Calculations on a neutral Te vacancy (site 4 of 6) in SnGe2Te3 [Cm] (36-atom cell, from the pure elements) with MACE-MPA-0 (machine-learned potential) yield an E$_{form}$ of 2.2 eV.
Calculations on the (10-10) surface of LaPdGa [P-62m] (18.6 Å film) with HSE yield a theoretical band gap of 0.0 eV.
With r²SCAN, we obtain for IrZrSi [Pnma] a unit-cell parameter a of 6.568 Å, a unit cell dimension b of 3.962 Å, a c-axis lattice parameter of 7.395 Å, a density of 10.75 g/cm^3, an avg. NN distance r$_{NN}$ of 2.566 Å and a minimum interatomic distance of 2.444 Å. In the lab, IrZrSi (Pnma) shows a = 6.557, b = 3.942, c = 7.413 Å (orthorhombic Co2Si-type, Pnma setting, powder X-ray diffraction, on the paper's own axes).
Calculations on a neutral niobium-site vacancy (site 5 of 6) in MoNb$_{6}$TaC$_{4}$ [P3m1] (48-atom cell) with r2SCAN+SOC yield a DOS within ~0.4 eV of E$_{F}$ of 0.426 states/eV per atom.
Calculations on ZrFeNiPd3 [R3m] with r²SCAN yield a DOS within ~0.4 eV of E$_{F}$ of 0.807 states/eV per atom, an electron spin polarization in an energy window around E$_{F}$ of -52.98 % and a max. atomic spin moment m$_{s}$ of 3.271 μB.
With PET-OMat-S (machine-learned potential), we obtain for the (001) surface of MnNi5Zn6 [Immm] (11.3 Å film) a γ$_{surf}$ of 1.5 J/m^2.
With GGA-PBEsol, we obtain for the (11-20) surface of CaY3 [P-6m2] (3.6 Å film) (remark: doubtful: the cells may differ in a second way, such as a distortion that only some of them made, so their differences needn't come from the stated change) a work function Φ of 2.8 eV.
Calculations on a neutral carbon interstitial in Ta$_{2}$Ti$_{3}$Ge$_{3}$ [P6$_{3}$/mcm] (32-atom cell, from the pure elements) with TM (remark: doubtful: it includes the strain energy of another functional's geometry) yield an E$_{form}$ of -2.3 eV.
With PET-OMat-S (machine-learned potential), we obtain for Pd$_{2}$Pt$_{7}$NiCo$_{2}$ [I4mm] a cell volume per atom of 14 Å3/atom.
Calculations on BaSn2Te3 [Pmc21] with GGA-PBEsol yield a θ$_{D}$ from the mean sound velocity of 170.6 K.
With HISS, we obtain for a (010) film of RbAg2Cl3 (about 8 Å thick (on the ordered crystal's own axes), with Au for the outermost Ag) an ionization energy of 6.2 eV.
With PET-OMat-S (machine-learned potential), we obtain for HfV8MoW2 [P3m1] a heat of formation of 0.0 eV atom⁻¹.
With r2SCAN+D3(BJ)-ATM, we obtain for a nanosheet of ordered In$_{0.5}$Ga$_{0.5}$Se$_{0.75}$Te$_{0.25}$ [Pm] (1 layer) (remark: doubtful) an E$_{vac}$ − E$_{CBM}$ of 4.3 eV.
Calculations on Hf substituting for Al in chalcopyrite CuAlS2 [I-42d] (1 in 10) with DD-r2SCANH yield a theoretical widest band gap in the vicinity of the Fermi level of 1.804 eV, a theoretical energy gap between occupied and unoccupied states of 1.576 eV, a M$_{tot}$ per cell of 1 μB and a max. atomic spin moment m$_{s}$ of 0.487 μB. As measured, undoped CuAlS2 (chalcopyrite, I-42d) has a band gap of 3.5 eV.
With r2SCAN+rVV10, we obtain for Cu substituting for Hf in 1T-HfS2 [P-3m1] (1 in 9) a ΔE$_{sub}$ of 7.1 eV.
With GGA-PBEsol, we obtain for ordered Sn$_{0.0625}$Si$_{0.4375}$Ge$_{0.5}$ [Pmm2] a theoretical widest band gap in the vicinity of the Fermi level of 0.221 eV and a theoretical energy gap between occupied and unoccupied states of 0.221 eV.
With GGA-PBEsol, we obtain for a silver atom occupying a copper lattice site (8-fold site) in Ga$_{2}$Cu$_{3}$Y [Cmmm] (1 in 18) a DOS within ~0.4 eV of E$_{F}$ of 0.369 states/eV per atom.
Calculations on the (100) surface of Mo$_{8}$Ti [C2/m] (12.0 Å film) with SG4 (remark: doubtful: it includes the strain energy of another functional's geometry) yield a γ$_{surf}$ of 3.5 J/m^2.
Calculations on a gallium atom occupying an aluminum lattice site in Al$_{2}$ZnW [I4/mmm] (1 in 18) with r²SCAN yield a DOS within ~0.4 eV of E$_{F}$ of 0.078 states/eV per atom.
Calculations on Nb2FePd(110) [P4/mmm] (7.9 Å film) with r²SCAN yield an avg. NN distance r$_{NN}$ of 2.559 Å, a slab thickness d between the centres of the outermost atoms of 5.982 Å and a minimum interatomic distance of 2.466 Å.
Calculations on SnZnCs$_{2}$Te$_{4}$ [I$\bar{4}$2m] with GAM yield an electron band mass of 0.50 mₑ.
Calculations on Co$_{5}$Mo [R$\bar{3}$c] with r2SCAN+rVV10 yield a DOS within ~0.4 eV of E$_{F}$ of 0.955 states/eV per atom, an electron spin polarization in an energy window around E$_{F}$ of -48.40 % and a max. atomic spin moment m$_{s}$ of 1.699 μB.
With HSE, we obtain for LuY$_{2}$La$_{2}$P$_{5}$ [C2/m] a theoretical band gap of 0.0 eV.
With HSE, we obtain for a sheet of InNbO3 a theoretical widest band gap in the vicinity of the Fermi level of 3.332 eV and a theoretical energy gap between occupied and unoccupied states of 3.332 eV.